Formula; Symmetry; Method; Incompressibility [GPa]; experiment
Ta₂AlC MAX phase; -; r2SCAN0; 219; bulk modulus 251 GPa (MAX phase)
Ba4Ru3O10; Cmce; revPBE; 88; bulk modulus 113.3 GPa (X-ray diffraction to 5.4 GPa)
corundum (alumina); -; PBE0; 258; bulk modulus 252 GPa (sapphire, 298 K)
zircon-type lutetium phosphate; -; r2SCAN, Reuss's bound at 300 K; 152; bulk modulus 184 GPa (powder, high-pressure X-ray diffraction)
Ca₃Al₂Si₃O₁₂; Ia3̄d, cubic; B3LYP; 162; bulk modulus 169.1 GPa (grossular)
hcp scandium; -; DFT (PBE); 54; bulk modulus 54.6 GPa (298 K)
chromia; R3̄c, rhombohedral; r2SCAN+D4; 239; bulk modulus 233.9 GPa (α-Al2O3 type (trigonal), single crystal, 293 K, adiabatic, Hill average, ultrasonic pulse)
wolframite indium tantalate; -; B3LYP; 182; bulk modulus 179 GPa (wolframite)
niobium nitride; Fm3̄m, cubic; revPBE; 299; bulk modulus 319 GPa (on a polycrystal)
rutile zinc fluoride; -; optB86b-vdW; 107; bulk modulus 105.2 GPa (adiabatic)
nickel chromite; Fd3̄m, cubic; HSEsol, Reuss's bound, as under hydrostatic pressure; 196; NiCr2O4 (I41/amd): bulk modulus 183 GPa (powder, 300 K, synchrotron XRD in helium-loaded diamond-anvil cell)
rock-salt lithium bromide; -; B3LYP; 24; bulk modulus 23.8 GPa (NaCl structure, 298 K, adiabatic)
δ-aluminum oxyhydroxide; Pmn2₁, orthorhombic; MS2; 168; bulk modulus 152 GPa (powder, static compression)
Nb2CAs MAX phase; P63/mmc; PBEsol, Reuss's bound at 300 K, on the crystal relaxed again in that; 215; bulk modulus 224 GPa (295 K, synchrotron X-ray diffraction in a diamond anvil cell to 41 GPa)
andradite (Ca₃Fe₂Si₃O₁₂); -; PBEsol, Reuss's bound at 300 K, on the crystal relaxed again in that; 140; bulk modulus 157 GPa (andradite garnet, adiabatic)
cubic barium fluoride; Fm3̄m, cubic; PBE0; 58; bulk modulus 56.82 GPa (298 K, isothermal)
lithium tetraborate; I4₁cd, tetragonal; optB86b-vdW, Reuss's bound, as under hydrostatic pressure; 39; -
CuH; P63mc; LAK; 97; bulk modulus 72.5 GPa (298 K, DAC XRD compression)
hexagonal La2O3; P-3m1; rVV10, Reuss's bound, as under hydrostatic pressure; 111; bulk modulus 102 GPa (powder, high-pressure X-ray diffraction)
wurtzite indium nitride; -; DFT (PBEsol); 136; bulk modulus 144 GPa (wurtzite, X-ray diffraction)
B2 ruthenium aluminide; Pm3̄m, cubic; r2SCAN, Reuss's bound at 300 K; 213; bulk modulus 208 GPa
HgIn2Te4; I-42m; RPBE; 17; bulk modulus 29.9 GPa (defect stannite, single crystal, ultrasonic pulse superposition)
iron vanadium oxide FeV₂O₄; Fd3̄m, cubic; LAK; 194; -
copper(II) metaarsenite; P4₂/mbc, tetragonal; PBE+D3; 31; -